DFT results

Compound; Space group; System; Theory; Remark; Result; expt.
Be2SSe; I-42d; at 15 GPa; HSE06+BSE; -; RI at 589 nm (incl. excitons) 2.519; -
RhCu₂Al; P4mm; -; HSE06; doubtful: it includes the strain energy of another functional's geometry; E_form -0.48 eV per atom; -
BaSrSi; F-43m; -; AM05; -; lowest zone-centre optic mode frequency (negative when imaginary) 101.8 cm⁻¹; -
CsLiS; P-6m2; using the CsLiSe cell parameters; MGGAC; -; calculated lowest direct band-gap energy E_dir 3.367 eV; -
Mg₃ZnSeTe₃; Cm; biaxial ε∥ = -0.75%, (100) plane; PET-OMAD-S (machine-learned potential); -; lowest zone-centre optic mode frequency (negative when imaginary) 32.55 cm⁻¹; -
Ca2LaTaO6; C2/m; -; v2-sregTM; -; me* 0.77 m₀; -
Ru; R-3m; -; HSE06; -; atomic volume 13.2 Å³ per atom; Ru (P63/mmc): volume = 13.57 Å³/atom (diffraction)
Rh₃Ag₂Sb; P-3m1; -; rMS-RPBEl; -; density of states within about 0.2 eV of the Fermi energy 0.892 states/eV per atom; -
Li9NS3; Pm-3m; -; HSE06; -; calculated lowest direct band-gap energy E_dir 3.511 eV; -
MnCoNi₄; Pmm2; P = 20 GPa; rVV10; -; net magnetic moment μ 0.89 μB per atom; -
Ga₄PAs₂Sb; Amm2; -; GFN1-xTB (tight binding); -; atomic volume 24.8 Å³ per atom; -
Ca3MgC4N8; R-3m; -; HSE06; -; calculated bandgap 4.83 eV; -